Simulation summary

compound  space group  case  method  atomic volume [A^3/atom]  lab value
TbFe₂GeN  Cmcm  -  r²SCAN  14.2  -
RbMo₃Te₃  P6₃/m  -  r²SCAN  28.7  -
TaNb2C2  R-3m  -  r²SCAN  12.9  -
Fe₂(C₂O₄)(HPO₄)₂·2H₂O  P1̄  -  r2SCAN+rVV10  10.1  volume = 10.45 Å³/atom (293 K, diffraction)
potassium strontium orthovanadate  P2₁2₁2₁  -  r²SCAN  15.4  volume = 15.72 Å³/atom (diffraction)
MgAlAsTe  R3m  -  r2SCAN+rVV10  27.2  -
Zr4CuO2  Cmcm  -  r2SCAN+rVV10  15.0  -
Ag₂ZrSe₃  C2/m  -  r²SCAN  24.1  -
La4Ga2O9  P21/c  -  r2SCAN+rVV10  16.2  volume = 16.34 Å³/atom (diffraction)
Lu₁₂BiSb₃O₂₈  C2/m  -  r2SCANh  12.7  -
Sr₂Sc₂O₅  C2/m  -  r²SCAN  14.8  -
SmRhBi  Pnma  -  r2SCAN+rVV10  22.8  -
Ti₂₄Al₆BC₁₈  P6̄2m  NSP calculation  r²SCAN  11.8  -
KAg₂₃S₈F₈  P1  -  r²SCAN  17.9  -
Ag4CdGe2S7  Cc  -  r2SCAN+rVV10  22.2  volume = 22.37 Å³/atom (diffraction)
beta′-molybdic anhydride  -  -  r²SCAN  13.4  volume = 13.18 Å³/atom (diffraction)